At the PET-OMat-S (machine-learned potential) level, Pt₂AgCu₃ [P4/mmm] shows a lowest optical phonon at the zone centre (negative if imaginary) of 62.29 cm⁻¹.
At the r²SCAN level, MnSn₂ [I4/mcm] (+2.4% biaxial strain in the (110) plane) shows a density of states within about 0.2 eV of the Fermi level of 0.576 states/eV per atom, a spin polarisation near the Fermi level of -32.52 %, a largest spin moment on one atom of 3.763 μB, an energy relative to the unstrained cell of 7.606 meV/atom and a mean in-plane stress, positive in tension of 2.343 GPa. In experiments on unstrained MnSn2 (CuAl2 (C16) type, I4/mcm), the ordered moment is 2.36 μB (for Mn, 77 K, neutron diffraction).
According to r2SCAN+D3(BJ), Ti2SnPtS8 [P2/m] (+1% biaxial strain in the (001) plane, other dimensions held) has an energy relative to the unstrained cell of 1.934 meV/atom and a mean in-plane stress, positive in tension of 1.688 GPa.
At the GGA-PBEsol level, Zr2TiWSi4 [Pm] shows a density of states within about 0.2 eV of the Fermi level of 0.536 states/eV per atom.
At the PET-OMAD-S+D3(BJ) (machine-learned potential) level, monoclinic benzene (C₆H₆) (at 0.5 GPa) shows a volume of 8.4 Å³ per atom. Experiment gives C6H6 (P21/c) at ambient pressure a volume of 8.37 Å³/atom (120 K, diffraction).
At the r²SCAN level, Au₃Sn [Fm3̄m] shows a formation energy of 0.02 eV per atom.
At the r²SCAN level, BaSc₂S₄O₁₂ [P1̄] (on the lattice of BaSc2Se4O12) (remark: doubtful) shows an electron effective mass of 1.69 electron masses.
According to rVV10, SnReS₄ [C2/m] has a lowest optical phonon at the zone centre (negative if imaginary) of -75.33 cm⁻¹.
At the PET-OMat-S (machine-learned potential) level, Mg₃NbN₃ [Cmcm] shows a volume of 13.3 Å³ per atom.
According to HSE, brownmillerite Ca₂Al₂O₅ has a longest distance from O to its first shell of neighbours of 1.894 Å.
According to OFR2, Co₂AgGe₄ [R3̄m] has a density of states within about 0.2 eV of the Fermi level of 0.455 states/eV per atom.
At the HSE level, ordered Cs₂SeTe₀.₅S₁.₅ [P1] (P1 order with 25% unlike pairs) (remark: doubtful: a label or description may not fit the structure that was computed) shows a computed band gap of 1.84 eV.